Zn4Te2SSe (space group Amm2, No. 38), pressure: 4 GPa / PBEsol / electron effective mass 0.13 m_e
WMoTe4, sheet / PBEsol / density of states within about 0.2 eV of the Fermi level 0.196 states/eV per atom
Ni2PtPd (space group R-3m, No. 166) / EAM (force field) / bulk modulus 178 GPa
hafnium silicate (space group P-4m2, No. 115) / revPBE (remark: doubtful: it includes the strain energy of another functional's geometry) / formation energy -2.3 eV/atom [measured: HfSiO4 (hafnon (zircon structure), I41/amd): formation enthalpy = -2050.6 kJ/mol (298 K, drop solution calorimetry)]
Ti2BaEuO6 (space group P4/mmm, No. 123) / MACE-MPA-0 (machine-learned potential) / shear modulus (Hill average) 95.62 GPa / Young's modulus (Hill average) 242.7 GPa / elastic constant C11 296.3 GPa / elastic constant C12 119.0 GPa / elastic constant C13 109.8 GPa / elastic constant C33 306.1 GPa
MnCoB2 (space group I-4m2) / PET-OMat-S (machine-learned potential) / elastic constant C44 174.3 GPa / Poisson's ratio (Hill average) 0.280 / longitudinal speed of sound in a polycrystal 8.207 km/s / transverse speed of sound in a polycrystal 4.535 km/s / elastic Debye temperature 751.3 K
cubic germanium telluride (space group Fm-3m, No. 225) / HSE03 / calculated smallest direct gap 0.645 eV
La2YLuO6 (space group Pm), +3% uniaxial strain along [100] / PBE / lattice constant a 6.115 Å / lattice constant b 3.777 Å / lattice constant c 6.546 Å / density 7.004 g/cm³ / mean distance to the nearest neighbour 2.263 Å / shortest distance from Lu to its first shell of neighbours 2.169 Å
pre-perovskite lead titanate, +1% [110] uniaxial strain / PBE / lattice constant c 3.790 Å / density 6.546 g/cm³ / mean distance to the nearest neighbour 1.931 Å / shortest distance from Pb to its first shell of neighbours 2.259 Å / longest distance from Pb to its first shell of neighbours 2.620 Å / mean transverse strain -0.147 % [measured: unstrained PbTiO3 (P4mm): density = 7.94 g/cm³; unstrained PbTiO3 (I4/m): a = 12.385, c = 3.82 Å (293 K, diffraction)]
CoPd (space group P-6m2), -1.5% uniaxial strain along [0001] / MACE-MPA-0 (machine-learned potential) / energy relative to the unstrained cell 2.702 meV/atom / uniaxial stress, positive in tension -4.309 GPa
NiFeB2 (space group Pmn21, No. 31) / r2SCAN / density of states within about 0.4 eV of the Fermi level 0.370 states/eV per atom
BiP (space group P63mc) / MACE-MPA-0 (machine-learned potential) / formation energy 0.2 eV/atom
Sn2LaKO6 (space group P4/mmm, No. 123) / PBE / shear modulus (Hill average) 82.54 GPa / Young's modulus (Hill average) 207.4 GPa / elastic constant C11 263.1 GPa / elastic constant C12 71.46 GPa / elastic constant C13 84.04 GPa
LiLa2RuO6 (space group P21/c), -0.75% biaxial strain in the (010) plane / vdW-DF2 / largest spin moment on one atom 1.800 μB [measured: unstrained LiLa2RuO6 (P21/c): ordered moment = 2.2 μB (for Ru, give or take 0.2, by neutron diffraction)]
Fe2AsBr (space group P-6m2) / PBE / magnetic moment 1.0 μB/atom
cesium lead fluoride (space group R3c, No. 161) / PBEsol / volume 22 Å³/atom [measured: volume = 21.84 Å³/atom (diffraction)]
Ti2SrPbO6 (space group P4mm, No. 99) / PBE+U (remark: doubtful) / electron effective mass 0.80 m_e
In4P3As (space group Cm, No. 8) / PBE+D3 (remark: doubtful: it includes the strain energy of another functional's geometry) / formation energy -0.3 eV/atom
AgCuAl2 (space group Cm), +0.8% uniaxial strain along [001] / PBE / longest distance from Ag to its first shell of neighbours 3.000 Å / mean transverse strain -0.319 %
AlRu5Ta2Ti2 (space group Amm2, No. 38), +1% [001] uniaxial strain / PBEsol / energy relative to the unstrained cell 1.223 meV/atom / uniaxial stress, positive in tension 2.837 GPa
AlInCu2O4 (space group P-3m1, No. 164) / PBE / elastic constant C33 407.5 GPa / elastic constant C44 25.46 GPa / Poisson's ratio (Hill average) 0.349 / longitudinal speed of sound in a polycrystal 5.944 km/s / transverse speed of sound in a polycrystal 2.864 km/s / elastic Debye temperature 416.1 K
rubidium calcium bromide (space group Pm-3m, No. 221) / PBE+D3(BJ) / formation energy -2.2 eV/atom
GeHf2O6 (space group C2, No. 5), biaxially strained by +3.6% in the (100) plane, cell otherwise fixed / PBE / mean in-plane stress, positive in tension 2.808 GPa
Ta3NaO8 (space group Pmmn, No. 59) / PBEsol / static dielectric constant 13